crystal	space group	case	functional	remark	result	measured
P1 Pd1 Sr1	P-6m2	-	LDA+SOC	-	density of states within about 0.2 eV of the Fermi energy 0.489 states/eV per atom; mean magnitude of the group velocity on the Fermi surface 5.585 10⁵ m/s	-
Ga2AlNP2	I-4m2	-3.6% biaxial strain in the (001) plane, other dimensions held	PBEsol	-	calculated lowest direct bandgap 0.466 eV	-
Co2 Fe3 Pt1	Cmmm	-	PBEsol	-	θ_D from the mean sound velocity 381.1 K	-
Pb1 Rh10 Sn1	C2/m	-	r2SCAN+rVV10	-	cell volume per atom 14.7 Å3/atom	-
eta-AuSn₄	Ccce	+1.6% biaxial strain in (001), no Poisson relaxation	HSE03+SOC	-	density of states within about 0.2 eV of the Fermi energy 0.426 states/eV per atom; ΔE vs. the undeformed cell 5.401 meV/atom; average in-plane normal stress (+ tensile, − compressive) 1.967 GPa	-
Mn1 Ta2 Ti1	P4/mmm	-	HISS+SOC	-	cell volume per atom 15.9 Å3/atom	-
In6 Ir1	P4/mmm	-3% biaxial strain in (001), no Poisson relaxation	mBEEF	-	density of states within about 0.2 eV of the Fermi energy 0.445 states/eV per atom	-
S4 Se6 Sn4 Zr1	P3m1	-	optB88-vdW	-	cell volume per atom 25.7 Å3/atom	-
Ge2 Ru1	C2/m	+1% [100] uniaxial strain, lateral dimensions fixed	r2SCAN	-	average nearest-neighbor distance 2.502 Å; shortest Ge–X distance (X in the first shell) 2.429 Å; largest Ge–ligand distance in the first coordination shell 3.354 Å	-
L12 Ni3Co	Pm-3m	+2.4% biaxial strain in the (001) plane	LDA	-	cell volume per atom 10.2 Å3/atom	-
Au1 K1 O1	I4/mmm	-	HISS	-	calculated lowest direct bandgap 3.490 eV; hole effective mass m_h* harmonically averaged over directions 1.942 mₑ; VRH shear modulus G 15.60 GPa; polycrystalline Young's modulus (Hill) 40.65 GPa; elastic tensor component C11 66.47 GPa; elastic tensor component C12 28.07 GPa	-
Au1 Ta1	Cmme	-	PBEsol	-	frequency of the lowest Γ-point optical mode (negative values denote imaginary frequencies) 46.26 1/cm; total EPC strength λ 0.563; mean free path of electrons at 300 K 6.747 nm	-
As1 Cl4 F1 Fr2 O1	I4mm	-2.4% [001] uniaxial strain, lateral dimensions fixed	r2SCAN	without LO-TO splitting	maximum zone-center phonon frequency (no LO-TO splitting) 856 1/cm	-
As1 Ga3 N4	R3m	-	r2SCAN	without LO-TO splitting	maximum zone-center phonon frequency (no LO-TO splitting) 615 1/cm	-
ScPd2Au	P4/mmm	-	r2SCAN	-	cell volume per atom 16.2 Å3/atom	-
At2 Cs1 Fr1	P4/mmm	+1.6% biaxial strain in (001), no Poisson relaxation	HSE06	-	calculated lowest direct bandgap 3.467 eV	-
Bi2 O8 Sb1 V1	I-4	-	r2SCAN+D3(BJ)	-	E_f -1.77 eV per atom	-
ZrV3C4	Pmmm	-	r2SCAN	-	E_f -0.57 eV per atom	-
Al3 Mn1 Os2	Cmmm	with the lattice vectors of MnFe₂Al₃	r2SCAN	-	magnetization M 0.00 μ_B/atom	-
MoPdZn2	P4/mmm	-	PBEsol	-	density of states within about 0.2 eV of the Fermi energy 0.494 states/eV per atom; mean magnitude of the group velocity on the Fermi surface 5.597 10⁵ m/s; VRH shear modulus G 61.22 GPa; polycrystalline Young's modulus (Hill) 165.1 GPa; elastic tensor component C11 298.0 GPa; elastic tensor component C12 106.6 GPa	-
In3 S2 Sb1	Immm	pressure: 0.5 GPa	HSE06	-	cell volume per atom 24.3 Å3/atom	-
Bi1 Br1 Mg1 Se2	C2/m	-	PBEsol	-	frequency of the lowest Γ-point optical mode (negative values denote imaginary frequencies) 37.00 1/cm; ⟨ε_∞⟩ 8.627; lattice thermal conductivity at 300 K, averaged over x, y and z 1.196 W m⁻¹ K⁻¹; average κ_L at 300 K (isotopically pure) 1.206 W m⁻¹ K⁻¹; polarization-averaged long-wavelength refractive index 2.937	-
SrLa2Te2F4	I4/mmm	-	r2SCAN	-	crystal density 6.046 g cm⁻³; average nearest-neighbor distance 2.715 Å; lattice constant a 4.244 Å; c 21.25 Å; average nearest-neighbor distance at the 13-coordinate Te site 3.502 Å	-
Bi1 Ga1 In4 P4	Imm2	-	HSE06	-	frequency of the lowest Γ-point optical mode (negative values denote imaginary frequencies) 26.17 1/cm	-
RbTaO3	Pm-3m	-	HSE06	-	calculated band gap 3.40 eV	-
β-Si₃N₄	P6₃/m	-	PBEsol	-	cell volume per atom 10.5 Å3/atom	volume 10.39 Å³/atom (150 K, diffraction)
As1 Cu2 S8 Sb1	C2	-	r2SCAN+D3(BJ)	-	average nearest-neighbor distance at the 4-coordinate As site 2.169 Å	-
Cd2 Se3 Zn1	Cc	-	WC	doubtful: it includes the strain energy of another functional's geometry	E_f -0.58 eV per atom	-
Ba3 Lu2 S6	I4/mmm	-	PBEsol	-	elastic tensor component C13 28.22 GPa; elastic tensor component C33 82.56 GPa; elastic tensor component C44 14.31 GPa; Poisson's ratio (Hill) 0.318; longitudinal wave velocity of the polycrystalline aggregate 3.942 km/s; polycrystalline shear wave velocity 2.038 km/s	-
Ba1 Ga1 Zn1	Imm2	-	PBEsol	-	frequency of the lowest Γ-point optical mode (negative values denote imaginary frequencies) 58.48 1/cm; total EPC strength λ 0.841; mean free path of electrons at 300 K 2.608 nm	-
Hf2 O8 Sn1 Ti1	Cmm2	-	PET-OMat-S (machine-learned potential)	-	cell volume per atom 12.2 Å3/atom	-
Cu1 Ru2 Zn1	P4mm	-	r2SCAN+rVV10	-	frequency of the lowest Γ-point optical mode (negative values denote imaginary frequencies) 134.4 1/cm	-